DFT results

According to hybrid DFT (HSE06), In substituting for Y in tetragonal YNbO4 in I41/a (1 in 8) has a calculated widest gap near the Fermi level of 5.039 eV and a calculated gap between filled and empty levels of 5.039 eV. Experimentally, undoped YNbO4 (monoclinic fergusonite, C2/c) has a band gap of 4.55 eV (powder, UV-vis diffuse reflectance). According to B1WC, a neutral O vacancy in antiperovskite Rb3AuO in Pm-3m (40-atom cell) has a calculated widest gap near the Fermi level of 0.389 eV, a net spin moment of the cell of 0.000 μB and a largest spin moment on one atom of 0.000 μB.